Calculated properties

According to r2SCAN, Ba2GaTaO6 in P4/mmm (-1.2% biaxial strain in the (100) plane) has a volume per atom of 13.1 Å^3/atom.
At the PBEsol level, GeBiSbTe4 in C2/m ((001) biaxial strain, ε = -0.8%) shows a calculated energy band gap of 0.00 eV. In experiments on unstrained GeBiSbTe4 (trigonal, R-3m), the band gap is 0.2 eV.
At the PBE0 level, ordered Ti0.5Hf0.5O2 in Cmmm (lattice fixed to that of SnHfO4) shows a calculated minimum direct band gap of 4.252 eV.
At the GW (G0W0 from PBE) level, Cs2Ge2Br3I3 in Cm shows a calculated minimum direct band gap of 0.963 eV.
According to r2SCAN, LiVF4 in I41/a (spin polarisation off) (remark: doubtful: it includes the strain energy of another functional's geometry) has a ΔE with respect to the FM-initialized state of 1697 meV per V atom.
According to LDA, Ge2Al2Te5 in P-3m1 (at 2 GPa) has a volume per atom of 24.4 Å^3/atom.
According to PBE, FeCu in I41/amd has an enthalpy of formation of 0.17 eV/atom. As measured, FeCu (alloy, Fm-3m) has a formation enthalpy of 25.99 kJ/mol, or 0.1347 eV/atom (DSC heat of decomposition into Fe and Cu).
At the PET-OMAD-S (machine-learned potential) level, K2SnCl6 in P21/c shows a structural energy difference relative to the P4/mnc form of -4.08 meV/atom.
According to PBE, Hg6S3Se2Te in P3m1 has a volumetric mass density of 7.365 g cm⁻³, a mean distance to the closest neighbouring atom of 2.643 Å, a lattice constant a of 4.377 Å, a lattice parameter c of 21.54 Å and an average distance from the Hg site to its 4 nearest neighbors of 2.688 Å.
At the PBEsol level, Zr3SiO8 in P2/m (on the lattice of Ti3SiO8) (remark: doubtful: a control may not isolate what it is meant to, or may not be quite as described) shows a calculated minimum direct band gap of 2.892 eV.
At the r2SCAN level, NaZn2BO3F2 in R-3c (external pressure of 5 GPa) shows a H − H(R32) of 0.040 meV/atom.
At the PBEsol level, pseudobrookite ferric titanate ((100) biaxial strain, ε = -1.5%) shows a largest atomic spin magnetic moment of 3.775 μ_B, a strain energy per atom of 3.705 meV/atom and a mean in-plane stress σ_∥ (positive = tensile) of -3.368 GPa.
According to LDA, Ge8S3Se4Te in Pm (remark: doubtful: it includes the strain energy of another functional's geometry) has an enthalpy of formation of -0.21 eV/atom.
According to PET-OMat-S (machine-learned potential), Ru2Rh3Co3 in P3m1 (+3% biaxial strain in the (0001) plane, other dimensions held) has a strain energy per atom of 34.07 meV/atom and a mean in-plane stress σ_∥ (positive = tensile) of 13.16 GPa.
At the PBEsol level, hexagonal lanthanum oxide in P-3m1 ((0001) biaxial strain, ε = -0.8%) shows a lowest zone-center optical phonon frequency (negative if imaginary) of 103.7 cm-1.
At the PBEsol level, Cd2SSe in R-3m shows a volume per atom of 21.0 Å^3/atom.
According to PBEsol, LaYV2O6 in Pmn21 ([001], [100] shear strain component = +3%) has a net magnetic moment μ of 0.40 μB/atom.
At the PBE level, SrCaVO4 in I4mm shows a volume per atom of 12.7 Å^3/atom.
At the PET-OMat-S (machine-learned potential) level, MnCo in Pm-3m ((111) biaxial strain, ε = -3%) shows a volume per atom of 11.1 Å^3/atom.
According to PBE, Ge2BiSbTeSe4 in Cm ((100) biaxial strain, ε = -1.2%) has a longest Ge–X distance (X = first-shell neighbor) of 3.035 Å and a relative change in the (100) interplanar spacing of 0.761 %.
At the PBEsol level, ordered AlP0.5Sb0.5 in R3m ((0001) biaxial strain, ε = +1.6%) shows a calculated minimum direct band gap of 0.296 eV.
At the HSE06@PBE level, a freestanding sheet of aluminum monosulfide (lattice fixed to that of AlSe) shows an EA of 3.24 eV.
According to MACE-MPA-0 (machine-learned potential), Cu2CoSiS4 in I-42m (at 10 GPa) has a volume per atom of 16.0 Å^3/atom. Experimentally, Cu2CoSiS4 (I-42m) at ambient pressure has a volume of 17.87 Å³/atom (diffraction).
According to MACE-MPA-0 (machine-learned potential), ordered Si3.5Ge1.5C2 in Imm2 has a K_0 of 122 GPa.